First-principles data

Crystal, Symmetry, Functional, Formation energy per atom [eV/atom], observed
monoclinic C₃Cr₂Sc₂, "C2/m, no. 12", r2SCAN, -0.41, -
KYPt7, R-3m, r2SCAN, -0.56, -
orthorhombic CY₃, "Immm, no. 71", rev-vdW-DF2, -0.21, -
trigonal I₂IrLa₂, "P3̄m1, no. 164", r2SCAN, -1.36, -
zinc-blende HPd, -, r2SCAN, -0.11, -
tetragonal CoGeLa, "P4/nmm, no. 129", r2SCAN, -0.60, -
orthorhombic AlLuO₃, "Pnma, no. 62", PBE0, -3.45, -
cubic Fe₂IrOs, "Fm3̄m, no. 225", r2SCAN, -0.03, -
trigonal AlFe₄Sb₂Ta₃, "P3m1, no. 156", r2SCAN, -0.15, -
orthorhombic GaNTh, "Cmcm, no. 63", r2SCAN+rVV10, -1.30, -
orthorhombic AlMg₂O₅Sc, "Cmcm, no. 63", r2SCAN, -3.29, -
Co5ZnAl4, P4/mmm, r2SCAN, -0.41, -
rhombohedral AcBi₃CsK₃S₈, "R3̄m, no. 166", r2SCAN+rVV10, -1.22, -
tetragonal Ba₅F₂Nb₁₄O₂₃Sc₂, "I4/mmm, no. 139", r2SCAN, -2.79, -
Dion–Jacobson layered perovskite Ba₂CsO₁₀Ta₃, -, r2SCAN, -3.17, -
hexagonal C₃Re₄Ta, "P6̄m2, no. 187", r2SCAN, -0.14, -
luzonite AsCu₃S₄, -, HSEsol, -0.33, "AsCu3S4 (Pmn21): formation enthalpy -172.2 kJ/mol (powder, 298 K, EMF)"
monoclinic Cu₂HfI₆, "P2₁/c, no. 14", r2SCAN+D4, -0.65, -
monoclinic As₄MgZn₃, "P2₁, no. 4", r2SCAN+rVV10, -0.28, -
ZnAl31As31Po, R3m, r2SCANh, -0.63, -
orthorhombic AgRbS₂SeZr, "Cmcm, no. 63", r2SCAN, -1.30, -
tetragonal FNdTe, "P4/nmm, no. 129", r2SCAN+rVV10, -2.94, -
orthorhombic CdGeSe₂, "Pnma, no. 62", r2SCAN, -0.42, -
orthorhombic Ba₂InSbSe₅, "Cmc2₁, no. 36", r2SCAN+rVV10, -1.40, -